| crystal | symmetry | case | method | remark | result | experiment |
|---|---|---|---|---|---|---|
| Sc<sub>2</sub>Ge<sub>2</sub>Te<sub>5</sub> | P-3m1 | 6 GPa | PBEsol0 | - | calculated energy band gap 1.14 eV | - |
| AlB7N8 | Cm | at 4 GPa | r²SCAN+D3(BJ) | - | cell volume per atom 8.5 Å3/atom | - |
| HgGaSSe | - | nanosheet | DFT-PBE | - | average nearest-neighbor distance 2.518 Å; thickness d from the bottommost to the topmost atom 5.628 Å; a-axis lattice constant 3.566 Å; avg. NN distance at the Hg site (4 neighbors) 2.778 Å | - |
| CuGa<sub>5</sub>S<sub>8</sub> | P-42m | - | DFT-PBEsol | - | cell volume per atom 20.4 Å3/atom | - |
| TaNb<sub>2</sub>Sb<sub>3</sub> | Cm | - | DFT-PBE | - | min. optical phonon freq. at Γ (imag. as negative) 70.71 cm⁻¹ | - |
| VPtS<sub>2</sub>Se<sub>2</sub> | C2/m | - | HSEsol | - | calculated energy band gap 0.00 eV | - |
| cubic double perovskite barium yttrium niobate | - | uniaxial [111] strain of -0.75% | DFT-PBE | without LO-TO splitting | maximum zone-center phonon frequency (no LO-TO splitting) 779 cm⁻¹ | unstrained Ba2YNbO6 (Fm-3m): highest zone-centre phonon 806 cm⁻¹ (powder, Raman) |
| ordered Cd<sub>0.8</sub>Hg<sub>0.2</sub>Se | P3m1 | - | DFT-PBEsol | - | cell volume per atom 28.4 Å3/atom | - |
| Sb<sub>2</sub>GeO<sub>5</sub> | Imm2 | - | PBE+D3(BJ) | - | ρ<sub>calc</sub> 5.162 g/cm3; average nearest-neighbor distance 1.929 Å; a-axis lattice constant 3.378 Å; lattice constant b 4.923 Å; lattice parameter c 15.32 Å; avg. NN distance at the Ge site (3 neighbors) 1.701 Å | - |
| diantimony tritelluride (Sb<sub>2</sub>Te<sub>3</sub>) | R-3m | (0001) in-plane biaxial strain of +2%, no out-of-plane cell relaxation | optB88-vdW | - | min. optical phonon freq. at Γ (imag. as negative) 21.60 cm⁻¹ | - |
| NbWVSi6 | I4mm | - | PET-OMat-S (machine-learned potential) | - | ΔH<sub>f</sub> -0.39 eV per atom | - |
| Hf<sub>2</sub>PtS<sub>5</sub>Se | - | nanosheet, -1% in-plane uniaxial strain perpendicular to the shortest lattice vector | DFT-PBE | doubtful | ionization energy 5.96 eV | - |